DFT results

We ran PET-MAD-S 1.6 (machine-learned potential) on Ta2O5 (Pmmn, no. 59) (-1% uniaxial strain along [001]) and found that its elastic strain energy is 1.528 meV/atom and its uniaxial stress (+ tensile, − compressive) is -4.579 GPa.

We ran r²SCAN on Ca4PTe2Cl (I4/mmm, no. 139) and found that its low-frequency dielectric constant is 15.0.

We ran GGA-PBEsol on TaW2Si6 (C222, no. 21) and found that its lowest optical-branch frequency at the BZ center (negative for an imaginary mode) is 142.5 cm^-1, its e-ph coupling constant is 0.281 and its mean free path le of conduction electrons at 300 K is 8.107 nm.

We ran PBEsol+SOC on KSnH (P21/m, no. 11) and found that its lowest optical-branch frequency at the BZ center (negative for an imaginary mode) is 71.76 cm^-1.

When CuGaCl4 (I-4, no. 82) is calculated with MACE-MPA-0 (machine-learned potential), the elastic stiffness constant C44 is 6.16 GPa, the Voigt-Reuss-Hill Poisson ratio ν_VRH is 0.219, the polycrystalline P-wave velocity is 2.237 km/s, the transverse acoustic velocity vT in polycrystalline form is 1.342 km/s and the ΘD (elastic) is 143.5 K.

When ScGaAl2N4 (P-42m) is calculated with r²SCAN, the formation enthalpy is -1.39 eV per atom.

We ran HSEsol on Sc2MgZn (P4/mmm, no. 123) and found that its electronic density of states near the Fermi level (within about 0.2 eV) is 0.650 states/eV per atom.

Measurements on PdCu3 (Pm-3m) at ambient pressure find a volume of 12.56 Å³/atom (diffraction). We ran rSCAN on L12 PdCu3 (at 4.5 GPa) and found that its atomic volume is 12.1 Å³ per atom.

Experimentally, MgSiO3 (Pbca) has a volume of 10.39 Å³/atom (diffraction). We ran rev-vdW-DF2 on MgSiO3 post-perovskite (Cmcm) and found that its atomic volume is 8.3 Å³ per atom.

When Zn2STe (P3m1) is calculated with PBE0, the calculated minimum direct band gap is 1.908 eV.

We ran PBEsol+DMFT on Y2ZnPd3 (R-3m, no. 166) and found that its long-time d-shell moment in the paramagnet (maximum over sites) is 0.005 μ_B, its max. d-shell μ_inst is 0.707 μ_B and its quasiparticle mass renormalization is 1.008.

When SrCaAsI (R3m, no. 160) is calculated with GGA-PBEsol, the lowest optical-branch frequency at the BZ center (negative for an imaginary mode) is 60.25 cm^-1, the average high-frequency dielectric constant is 6.415, the κl,avg (300 K) is 1.595 W m-1 K-1, the κ_lat ⊥ c at 300 K is 1.861 W m-1 K-1, the κph ∥ c at 300 K is 1.064 W m-1 K-1 and the direction-averaged lattice contribution to the thermal conductivity at 300 K with every element isotopically pure is 1.600 W m-1 K-1.

We ran r²SCAN on Ti6W3Ni2Pd (Immm, no. 71) and found that its ρ is 9.907 g/cc, its mean NN distance is 2.654 angstrom, its unit-cell edge length a is 4.379 angstrom, its lattice parameter b is 6.196 angstrom, its c is 13.13 angstrom and its mean interatomic distance between nickel and its 8 nearest neighbouring atoms is 2.667 angstrom.

When Ir6Zn3Al2Ga (Immm, no. 71) is calculated with GGA-PBEsol, the electronic density of states near the Fermi level (within about 0.4 eV) is 0.314 states/eV per atom, the Hill-averaged shear modulus GH is 117.0 GPa, the Hill Young's modulus EH is 302.8 GPa, the maximum phonon frequency at Γ (simulation cell) is 329.6 cm^-1, the E_mix (ref. Ir2ZnGa and Ir2ZnAl, both Fm-3m) is -1.824 meV/atom and the Voigt-Reuss-Hill Poisson ratio ν_VRH is 0.294.

When CaIr3B (Pm-3m, no. 221) is calculated with r²SCAN, the ρ is 14.27 g/cc, the mean NN distance is 2.263 angstrom, the unit-cell edge length a is 4.180 angstrom and the average distance from the Ir site to its first coordination shell is 2.090 angstrom.

We ran HSE06 on HfAgGe (P-6m2, no. 187) (remark: doubtful: it includes the strain energy of another functional's geometry) and found that its formation enthalpy is -0.19 eV per atom.

We ran GGA-PBEsol on TaWRu4 (Cmmm) and found that its electronic density of states near the Fermi level (within about 0.2 eV) is 1.105 states/eV per atom, its Hill-averaged shear modulus GH is 68.48 GPa, its Hill Young's modulus EH is 189.3 GPa, its Voigt-Reuss-Hill Poisson ratio ν_VRH is 0.382, its polycrystalline P-wave velocity is 5.024 km/s and its transverse acoustic velocity vT in polycrystalline form is 2.192 km/s.

When Mg2SnSiAs4 (I-4, no. 82) is calculated with TASK, the average electron effective mass is 0.48 m_0.

Measurements on SiO2 (P42/mnm) find an optical gap of 8.75 eV (single crystal, 290 K, optical absorption threshold). When quartz (SiO2) (P3121, no. 152) is calculated with GW (G0W0@PBEsol), the calculated minimum direct band gap is 9.181 eV.

We ran r²SCAN on Sr4S3Se (P4/mmm, no. 123) (at 0.5 GPa) and found that its atomic volume is 28.1 Å³ per atom.

When Rh2FeAl (P4/mmm) is calculated with r²SCAN, the ρ is 9.010 g/cc, the mean NN distance is 2.585 angstrom, the unit-cell edge length a is 4.225 angstrom, the c is 2.980 angstrom and the average of the 8 shortest interatomic distances from the Fe site is 2.585 angstrom.

We ran vdW-DF3-opt1 on Ca2La2Zn (Cmcm, no. 63) and found that its formation enthalpy is -0.07 eV per atom.

We ran r²SCAN on RbCrS2 (R3m, no. 160) and found that its maximum phonon frequency at Γ (simulation cell) is 332.1 cm^-1 and its largest local magnetic moment (spin contribution) is 2.982 μ_B.

In the lab, BN (hexagonal (α-BN), P63/mmc) shows a band gap of 6.0 eV (approximate). When BN (Fmm2) is calculated with evGW@r2SCAN, the calculated band gap Eg is 5.66 eV.

We ran r²SCAN on InMnGaF6 (P312, no. 149) (-3% biaxial strain in the (0001) plane) and found that its largest local magnetic moment (spin contribution) is 4.411 μ_B, its elastic strain energy is 8.330 meV/atom and its mean in-plane stress (negative in compression) is -2.680 GPa.

We ran LDA on Hf3SnO8 (P-43m, no. 215) and found that its atomic volume is 10.6 Å³ per atom.

When MgHg2Se3 (Cm) is calculated with HSE06, the unit-cell edge length a is 7.465 angstrom, the lattice parameter b is 12.93 angstrom, the c is 4.333 angstrom, the ρ is 6.460 g/cc, the mean NN distance is 2.612 angstrom and the mean interatomic distance between selenium and its 4 nearest neighbouring atoms is 2.642 angstrom.

When Au2HgSnTe4 (I-42m, no. 121) is calculated with optB88-vdW, the atomic volume is 34.4 Å³ per atom.

We ran rev-vdW-DF2 on TiMnPb (P63/mmc) (remark: doubtful) and found that its calculated band gap Eg is 0.00 eV.

We ran PET-OMat-S (machine-learned potential) on MgZrCo (Cmcm, no. 63) (at 3 GPa) (remark: without LO-TO splitting) and found that its highest-frequency Γ mode without LO–TO splitting is 295 cm^-1.

When CaY2InS (P4/mmm, no. 123) (on the lattice of CaLa2InS) is calculated with PBEsol+SOC, the calculated band gap Eg is 0.00 eV.

We ran GGA-PBEsol on TaRhCoZn (I-4m2, no. 119) and found that its electronic density of states near the Fermi level (within about 0.2 eV) is 0.368 states/eV per atom, its mean Fermi velocity ⟨vF⟩ is 5.217 10⁵ m/s, its Hill-averaged shear modulus GH is 86.98 GPa, its Hill Young's modulus EH is 232.2 GPa, its elastic stiffness constant C11 is 293.8 GPa and its elastic stiffness constant C12 is 190.8 GPa.